DFT results

OFR2 gives weissbergite (TlSbS2) [P-1] a lattice parameter along the a axis of 6.139 angstrom, a unit-cell parameter b of 6.306 angstrom, a c-axis length of 11.739 angstrom, an interaxial angle alpha of 101.46 degrees, a crystallographic angle β of 97.11 degrees and a unit-cell parameter γ of 104.14 degrees. Measurements on it find a = 6.123, b = 6.293, c = 11.838 Å (on the paper's own axes).
r²SCAN0 gives rhombohedral Sb [R-3m] a lattice parameter along the a axis of 4.290 angstrom and a c-axis length of 11.874 angstrom. As measured, Sb (R-3m) has a = 4.307, c = 11.273 Å (A7, 299 K).
DFT (PBE) predicts that hexagonal Lu5Si3 [P63/mcm, no. 193] has a formation enthalpy of -0.7 eV per atom.
BLYP gives cubic strontium titanium trioxide a lattice parameter along the a axis of 3.972 angstrom. Experiment gives it a = 3.89 Å (perovskite, cubic or pseudocubic perovskite cell; oxygen content given as 3-x).
r²SCAN+rVV10 predicts that rhombohedral cobaltous carbonate (CoCO3) [R-3c, no. 167] has a K_0 of 142 GPa. When CoCO3 (R-3c) is measured, the bulk modulus is 125 GPa (calcite structure, powder, 300 K, high-pressure energy-dispersive XRD).
HSE06 hybrid DFT gives monoclinic B3Ba6BiS12 [P21/c, no. 14] a calculated energy gap of 3.5 eV.
optB86b-vdW predicts that Ti2AlN [P63/mmc] has a K_0 of 161 GPa. Experimentally, it has a bulk modulus of 169 GPa (MAX phase).
LAK gives orthorhombic chromium diantimonide (CrSb2) [Pnnm, no. 58] a longitudinal sound velocity of 4.04 km s⁻¹, a transverse sound velocity of 2.45 km s⁻¹ and a Debye temp. of 273 K. Experimentally, it has a Debye temperature of 291.1 K (single crystal, calorimetric, T^3 fit of low-temperature heat capacity).
r2SCAN meta-GGA predicts that rhombohedral diantimony tritelluride [R-3m, no. 166] has a G_iso of 12.1 GPa, an isotropic Young's modulus of 29.6 GPa, an isotropic Poisson's ratio of 0.223, a c11 of 66.0 GPa, a c12 of 17.3 GPa and a c13 of 8.0 GPa. Measurements on Sb2Te3 (R-3m) find a shear modulus of 18 GPa (polycrystal, 300 K, resonant ultrasound) and a Young's modulus of 45 GPa (polycrystal, 300 K, resonant ultrasound).
revTPSS predicts that L12 FePd3 [Pm-3m] has a lattice parameter along the a axis of 3.831 angstrom. Experimentally, it has a = 3.84 Å (L1_2 (AuCu3 type)).
HSEsol predicts that rock-salt KCl [Fm-3m] has a c33 of 44.6 GPa, a c44 of 6.7 GPa and a c66 of 6.7 GPa. In the lab, KCl (Fm-3m) shows a C44 of 6.3 GPa (NaCl type, single crystal, 298 K).
HSE06+D3 predicts that sphene (calcium titanosilicate) [C2/c, no. 15] has a lattice parameter along the a axis of 6.505 angstrom, a unit-cell parameter b of 8.631 angstrom, a c-axis length of 6.967 angstrom and a crystallographic angle β of 113.64 degrees.
r²SCAN+rVV10 predicts that zircon-type ScPO4 [I41/amd] (remark: the highest polar mode's) has a transverse optical phonon frequency at the Γ point of 1077 cm^-1.
revPBE+D3 gives tetragonal spinel manganomanganic oxide (remark: D3 may have made this false) a μ_spin(Mn) of 3.74 μB. In the lab, Mn3O4 (I41/amd) shows an ordered moment of 4.2 μB (give or take 0.1, for Mn²⁺ on the tetrahedral site, the largest, at 10 K, by neutron diffraction, on a powder of the natural mineral).
HSE06 hybrid DFT gives cubic gadolinium hexaboride (GdB6) [Pm-3m, no. 221] (based on the r2SCAN crystal structure) a calculated energy gap of 0.0 eV.
MS2 predicts that H-form phosphoric anhydride (remark: it relaxed far from the starting structure) has a volume of 18 Å^3/atom. As measured, it has a volume of 14.59 Å³/atom (diffraction).
LC-ωPBE predicts that D-type dierbium trisulfide (based on the r2SCAN crystal structure) (remark: 4f levels left out) has a calculated energy gap of 7.1 eV. Experiment gives it a band gap of 2.58 eV (monoclinic, single crystal).
DFT (PBEsol) gives corundum-type dititanium trioxide a magnetic moment of 0.0 μ_B/atom.
r2SCAN meta-GGA gives alpha-CdSO4 [Pmn21] a lattice parameter along the a axis of 6.577 angstrom, a unit-cell parameter b of 4.709 angstrom and a c-axis length of 4.742 angstrom. Experimentally, it has a = 6.558, b = 4.698, c = 4.719 Å (diffraction, on the paper's own axes).
B3LYP predicts that Na3Sn2ClF6 [R-3c] (on the r2SCAN structure) has a calculated minimum direct band gap of 4.92 eV.
optB86b-vdW predicts that calcite (calcium carbonate) has a lattice parameter along the a axis of 5.014 angstrom and a c-axis length of 16.866 angstrom. Experimentally, it has a = 4.988, c = 17.052 Å (calcite, 298 K, powder XRD).
DFT (PBEsol) predicts that Cr3Si-type triniobium aluminide has a lattice parameter along the a axis of 5.144 angstrom. When it is measured, a = 5.187 Å (A15, pressed powder fired in helium).
optB88-vdW predicts that orthorhombic CdCs2Ge3S8 [P212121, no. 19] has a volume of 28 Å^3/atom. Measurements on CdCs2Ge3S8 (P212121) find a volume of 28.32 Å³/atom (293 K, diffraction).
BEEF-vdW predicts that skutterudite rhodium triarsenide has a K_0 of 105 GPa. Experiment gives it a bulk modulus of 130 GPa (skutterudite).